{"compound": "rock-salt TiN", "space_group": "Fm-3m", "system": "+0.75% biaxial strain in the (110) plane", "method": "GFN1-xTB (tight binding)", "average volume per atom [Å³/atom]": 9.3, "experimental value": "unstrained TiN (Fm-3m): volume = 9.49 Å³/atom (diffraction)"}
{"compound": "LiNbS3", "space_group": "R3c", "system": "+1% biaxial strain in the (0001) plane", "method": "PET-OMAD-S (machine-learned potential)", "average volume per atom [Å³/atom]": 19.0}
{"compound": "monoclinic Al2N4ZnZr", "space_group": "Pm, #6", "system": "pressurized to 6 GPa", "method": "PBEsol", "average volume per atom [Å³/atom]": 11.6}
{"compound": "NaLiTe2", "space_group": "P63/mmc", "system": "at 1.5 GPa", "method": "PBEsol", "average volume per atom [Å³/atom]": 26.8}
{"compound": "H4Pb2CuO4Cl2", "space_group": "P4mm", "method": "CHGNet 0.3.0 (machine-learned potential)", "average volume per atom [Å³/atom]": 15.2, "experimental value": "volume = 14.63 Å³/atom (diffraction)"}
{"compound": "WMoSSe3", "space_group": "P3m1", "system": "-0.75% biaxial strain in the (0001) plane", "method": "PET-MAD-S 1.6+D3(BJ) (machine-learned potential)", "average volume per atom [Å³/atom]": 19.7}
{"compound": "hexagonal N2TaZn", "space_group": "P-6m2, #187", "method": "PBE", "average volume per atom [Å³/atom]": 10.9}
{"compound": "tetragonal PdTi2Zn", "space_group": "P4/mmm, #123", "method": "PBEsol", "average volume per atom [Å³/atom]": 15.1}
{"compound": "rhombohedral AsGa7P6", "space_group": "R3m, #160", "method": "PET-OMAD-S (machine-learned potential)", "average volume per atom [Å³/atom]": 20.5}
{"compound": "hexagonal C2N3Nb4V", "space_group": "P-6m2, #187", "method": "MACE-MPA-0 (machine-learned potential)", "average volume per atom [Å³/atom]": 10.8}
{"compound": "trigonal Ag5BiInO6", "space_group": "P312, #149", "method": "PBEsol", "average volume per atom [Å³/atom]": 14.6}
{"compound": "GeSi2", "space_group": "C2/m", "system": "+1.2% uniaxial strain along [100]", "method": "PBEsol", "average volume per atom [Å³/atom]": 21.1}
{"compound": "NaLaTi2O6", "space_group": "I-42m", "system": "-1.2% biaxial strain in the (100) plane", "method": "PBE", "average volume per atom [Å³/atom]": 11.6}
{"compound": "cubic AuIn5Se8", "space_group": "F-43m, #216", "method": "r²SCAN", "average volume per atom [Å³/atom]": 26.4}
{"compound": "MnPdNi6", "space_group": "P4/mmm", "method": "PET-OMat-S (machine-learned potential)", "average volume per atom [Å³/atom]": 11.6}
{"compound": "monoclinic NiPdSi4Ti2", "space_group": "Pm, #6", "system": "+1.2% [001] uniaxial strain", "method": "PET-OMat-S (machine-learned potential)", "average volume per atom [Å³/atom]": 14.3}
{"compound": "rhodplumsite (Pb2Rh3S2)", "system": "biaxial ε∥ = +2%, (0001) plane", "method": "LDA", "average volume per atom [Å³/atom]": 18.8}
{"compound": "orthorhombic AlB2N3", "space_group": "Cmc2_1, #36", "system": "pressurized to 16 GPa", "method": "PBE", "average volume per atom [Å³/atom]": 7.0}
{"compound": "monoclinic Hf2N4NbV", "space_group": "C2/m, #12", "system": "+1.6% [010] uniaxial strain", "method": "PBEsol", "average volume per atom [Å³/atom]": 10.6}
{"compound": "orthorhombic AuITe2", "space_group": "Pmma, #51", "system": "biaxial ε∥ = -2.4%, (001) plane", "method": "PBE", "average volume per atom [Å³/atom]": 32.1, "experimental value": "unstrained AuITe2 (Pmma): volume = 30.24 Å³/atom (diffraction)"}
{"compound": "wurtzite ILi", "method": "PET-OMAD-S (machine-learned potential)", "average volume per atom [Å³/atom]": 31.8, "experimental value": "ILi (Fm-3m): volume = 27.00 Å³/atom (diffraction)"}
{"compound": "trigonal Hf2N6TaZr3", "space_group": "P3m1, #156", "system": "biaxial ε∥ = -1.5%, (0001) plane", "method": "AM05", "average volume per atom [Å³/atom]": 11.2}
{"compound": "orthorhombic CGeSiSn", "space_group": "Pmm2, #25", "method": "PET-OMat-S (machine-learned potential)", "average volume per atom [Å³/atom]": 18.8}
{"compound": "rhombohedral Al4C5HfZr", "space_group": "R3m, #160", "system": "biaxial ε∥ = +3%, (0001) plane", "method": "r²SCAN", "average volume per atom [Å³/atom]": 12.5}
{"compound": "tetragonal CHf4N3", "space_group": "I4/mmm, #139", "system": "pressurized to 4 GPa", "method": "PBEsol", "average volume per atom [Å³/atom]": 11.4}
{"compound": "cubic Ba2O6TiZr", "space_group": "Fm-3m, #225", "method": "PBEsol", "average volume per atom [Å³/atom]": 13.5}
{"compound": "monoclinic AlGaO3", "space_group": "Cm, #8", "method": "SCAN", "average volume per atom [Å³/atom]": 13.9}
{"compound": "monoclinic C3Ta2Zr", "space_group": "C2/m, #12", "method": "PBE", "average volume per atom [Å³/atom]": 11.8}
{"compound": "trigonal As3Ga6NP2", "space_group": "P31m, #157", "method": "PBE", "average volume per atom [Å³/atom]": 20.4}
{"compound": "hexagonal AlNi", "space_group": "P-6m2, #187", "method": "PBEsol", "average volume per atom [Å³/atom]": 12.2, "experimental value": "AlNi (Pm-3m): volume = 11.96 Å³/atom (diffraction)"}
{"compound": "NaSb2", "space_group": "C2/m", "method": "LDA", "average volume per atom [Å³/atom]": 30.7}
{"compound": "MgSr2TeO6", "space_group": "P4/mmm", "system": "at 4 GPa", "method": "LDA", "average volume per atom [Å³/atom]": 12.2}